Simulation summary

* CaCu2SiS4 (I-42m): r2SCAN calculated least direct gap 2.30 eV
* SrPbF4 (P4/mmm): r2SCAN volume 16.7 Å³/atom
* Ca2SiSe4 (Pnma): HSEsol calculated band gap 3.41 eV
* hexagonal CaGaGe (P63/mmc): r²SCAN+rVV10 volume 21.8 Å³/atom; vs measured: volume 22.31 Å³/atom (diffraction)
* tetragonal Zn2AlAsN4 (I-4): r²SCANh calculated band gap 3.51 eV
* rock-salt SnS (Fm-3m): r²SCAN+rVV10 net moment 0.00 μB/atom
* trigonal Mg3AsP (P3m1): HSE06 calculated least direct gap 2.17 eV
* Ti2Rh2In (P4/mbm): r2SCAN energy of formation -0.69 eV/atom
* ReP3 (Pnma): HSE06 calculated least direct gap 0.55 eV
* cubic Fe3Co4Si (Im-3m), transition: Curie: PBE linear response, Monte Carlo Curie temperature by linear response 1426 K
* tetragonal Nd6Mn4P4O7 (P-4m2): r2SCAN density 5.95 g/cm³, energy above competing phases 41 meV/atom
* LiTaTeO6 (P-421m): r2SCAN energy of formation -2.00 eV/atom
* monoclinic Cs5GdO4 (C2): PBE calculated band gap 1.42 eV
* Co2Ga5Ge (Pnnm), (001) surface: PET-MAD, on a structure that it relaxed and DFT didn't adsorption energy of H by a learned potential, which relaxed the structure -0.51 eV
* Cu4B12S7 (I212121): r²SCANh calculated least direct gap 1.92 eV, density 3.42 g/cm³
* orthorhombic SmMnB2 (Pnma), compare: mixture: RPBE against the same mixture energy in RPBE above the mixture of its competing phases 102 meV per atom